Calculations on a neutral V_Ta center (site 1 of 2) in Ta3Ti2C5 in C2/m, No. 12 (30-atom cell, chemical potentials of the pure elements) with PET-OMat-S (machine-learned potential) yield a defect formation enthalpy ΔHf of 5.34 eV. Calculations on beta1-NiZn with r²SCAN yield an electronic DOS in a window of about ±0.2 eV centered on the Fermi energy of 0.303 states/eV per atom. Calculations on a (100) slab of CaNiGeH in P4/nmm, No. 129 (3.9 Å thick film) with PBEsol yield an electronic DOS in a window of about ±0.2 eV centered on the Fermi energy of 0.533 states/eV per atom. With PBEsol, we obtain for Ga3As2PO12 in C2, No. 5 an aggregate shear-wave velocity VS of 2.376 km/s and an elastic Debye temperature θD of 328.8 K. Calculations on LiBaBi in P-62m with PET-OMat-S+D3(BJ) (machine-learned potential) yield a ΔHf of -0.79 eV/atom. Calculations on orthorhombic tin monosulfide in Pnma, No. 62 with PBE yield a cell volume per atom of 25.5 A^3/atom. Measurements on SnS (Pnma) find a volume of 24.31 Å³/atom (diffraction). With LDA, we obtain for a freestanding sheet of Ga3TeSeS an EA of 4.12 eV. Calculations on Sr2Cu3O5 in Immm, No. 71 with PBEsol yield a calculated energy band gap of 0.00 eV.